DFT results

formula; symmetry; system; functional; result; measured
W3PoTe12O48; P1; -; r2SCANh; "calculated band gap with SOC 2.72 eV; density ρ 6.78 g/cm3; E_compound − E_competing phases 36 meV atom⁻¹"; -
Ni8Zn3Si13; R-3; -; r2SCAN meta-GGA; mean atomic volume 13.1 Å3/atom; -
thorium monotelluride; I4_1md; -; r2SCAN+rVV10; K0 84 GPa; ThTe (Pm-3m): bulk modulus 102 GPa (high-pressure X-ray diffraction)
ThAl3; P6_3/mmc; -; r2SCAN meta-GGA; "density ρ 6.12 g/cm3; E_compound − E_competing phases -36 meV atom⁻¹; cohesive energy 4.61 eV/atom; electronic density of states at the Fermi level N(EF) 0.55 per eV per atom"; density 6.141 g/cm³ (X-ray density)
Ni8P; Cmmm; (010) surface; DFT-LDA; surface energy per unit area 2.24 J m⁻²; -
TiAs2O5; P2_1; neutral O vacancy (V_O), O-rich; HSE06 hybrid DFT; ΔEf 2.93 eV; -
CuCd2(BF4)2F6; P-1; -; HSEsol; mean atomic volume 13.3 Å3/atom; -
Hf2TaGaC2; P-3m1; -; r2SCAN meta-GGA; formation energy per atom -0.82 eV/atom; -
CuRh2Te4; C2/m; -; r2SCAN+rVV10; K0 82 GPa; -
Na2GaAlO4; Pc; -; r2SCAN+rVV10; "EST(h⁺) 0.72 eV; single-particle level of the hole polaron measured from the VBM 1.88 eV"; -
LaZr2N3; P6_3/mmc; -; r2SCAN meta-GGA; "elongation of the equilibrium crystal habit 1.07; flatness of the minimum-surface-energy crystal shape 1; percentage of total facet area from the dominant form in the equilibrium morphology 44 %; area-averaged γ of the equilibrium crystal shape (ECS) 1.61 J m⁻²; formation energy of a 5-nanometer particle -1.637 eV/atom; Wadell sphericity of the Wulff polyhedron 0.95"; -
MgZn2In3Al4SnSbN12; P1; -; r2SCAN meta-GGA; magnetization M 0.00 μB/atom; -